DFT results

formula, space group, case, experiment, method, theoretical band gap E_g [eV]
Ti4AuAsC2, P-6m2, on the lattice of Ti4AuAsN2, -, MS1, 0.00
Hg5S3SeTe, R3m, -, -, HSE06 hybrid DFT, 0.00
TiRuSi, No. 62, under uniaxial strain of +1% in the [010] direction, -, DFT (PBEsol), 0.00
K4WO5, I4, -1% biaxial strain in the (110) plane, -, DFT (PBEsol), 3.44
Ca2MnO3, No. 71, under uniaxial strain of +3.6% in the [010] direction, -, HSE06 hybrid DFT, 3.94
CdP2, No. 160, -, "CdP2 (P43212): band gap 2.06 eV (single crystal, 300 K)", HSE06 hybrid DFT, 0.00
MoS2, No. 187, at 2 GPa, -, GW (G0W0 from PBEsol), 1.24
PdCu2Zn2, R-3m, -, -, HSE06 hybrid DFT, 0.00
Ge4SPoTe2, No. 42, +2.4% biaxial (001) strain at constant perpendicular cell length, -, SCAN, 0.24
W2Fe3As, P63/mmc, on the lattice of W2Fe3P, -, DFT (PBEsol), 0.00
Ag3GeF7, No. 160, under uniaxial strain of +1.5% in the [11-20] direction, -, evGW@r²SCAN, 4.28
YIn2Ga2N5, No. 71, -, -, HSE06 hybrid DFT, 1.63
CsHgAs3O6, No. 146, -, -, mBJ, 2.74
K2Li4SbAs, Pmm2, +0.75% biaxial strain in the (001) plane, -, DFT (PBEsol), 0.74
TaNb2Si3Ge3, C2, -, -, PBEsol+DMFT, 0.00
TiNi2Al5, No. 8, -, -, HSE12s, 0.00
CuAl2O4, Fd-3m, at 9 GPa, -, PBEsol+DMFT, 4.59
Cs2Rb2HgSb2, No. 166, (0001) in-plane biaxial strain of +2%, -, HSE06 hybrid DFT, 1.22
Gd2Sc2O, No. 123, at 8 GPa, -, HSE06 hybrid DFT, 0.00
Ga4NPAs2, P3m1, -, -, sX-LDA, 0.00
C5H5FIN, No. 11, -, -, rVV10, 1.90
TaW3Cu2, No. 65, under uniaxial strain of +1.5% in the [010] direction, -, HSE06 hybrid DFT, 0.00
ScCo2Ga4, No. 166, cell parameters taken from ScIr2Ga4, -, HSE12s, 0.00
Fe3SnS2, P63/mmc, -, -, HSE06 hybrid DFT, 0.00